According to PET-MAD-S 1.6+D3(BJ) (machine-learned potential), SrTiV2O8 in C2/m has a volume per atom of 14.1 Å³ per atom.
At the r²SCAN level, Cu2ZnO4 in I4_1/a ((001) biaxial strain, ε = -2.4%) shows a volume per atom of 9.4 Å³ per atom.
According to rVV10, C14H18Ag2Cl4As2 in C2/m has a volume per atom of 12.3 Å³ per atom.
According to HSE06+D3(BJ), C6H6Br2As2O in P-1 has a volume per atom of 14.8 Å³ per atom.
According to HSE06+D3, SO2 in Aea2 (uniaxial [100] strain of +0.8%) (remark: doubtful: two programs disagree under rev-vdW-DF2) has a volume per atom of 19.1 Å³ per atom. In the lab, unstrained SO2 (Aea2) shows a volume of 18.45 Å³/atom (143 K, diffraction).
At the rev-vdW-DF2 level, TeSe2 in R-3m shows a volume per atom of 27.4 Å³ per atom.
At the PET-OMat-S (machine-learned potential) level, Co2Pt2Ni in Imm2 shows a volume per atom of 13.0 Å³ per atom.
At the r²SCAN level, Sc3Li4 in I4/mmm shows a volume per atom of 21.5 Å³ per atom.
At the GGA-PBEsol level, wurtzite CdTe in P63mc shows a volume per atom of 33.9 Å³ per atom. As measured, CdTe (F-43m) has a volume of 34.01 Å³/atom (diffraction).
According to HSEsol, RhNiCu3Al5 in P4mm has a volume per atom of 12.6 Å³ per atom.
At the GGA-PBEsol level, Ca2Si3O8 in C2/m shows a volume per atom of 10.4 Å³ per atom.
According to GGA-PBEsol, Ge2Si2C in Imm2 ((100) biaxial strain, ε = -2.4%) has a volume per atom of 16.4 Å³ per atom.